First-principles data

HfN2OTi (space group I4mm, #107)
functional: DFT (LDA)
computed smallest direct gap: 1.319 eV

bismuth orthoniobate (space group Cmc2_1, #36), uniaxial strain ∥ [010]: +2.25%
functional: DFT-HSE06
computed smallest direct gap: 3.974 eV
lab value: BiNbO4 (P-1): optical gap = 3.36 eV (at an unstated temperature, by diffuse reflectance, on a polycrystal)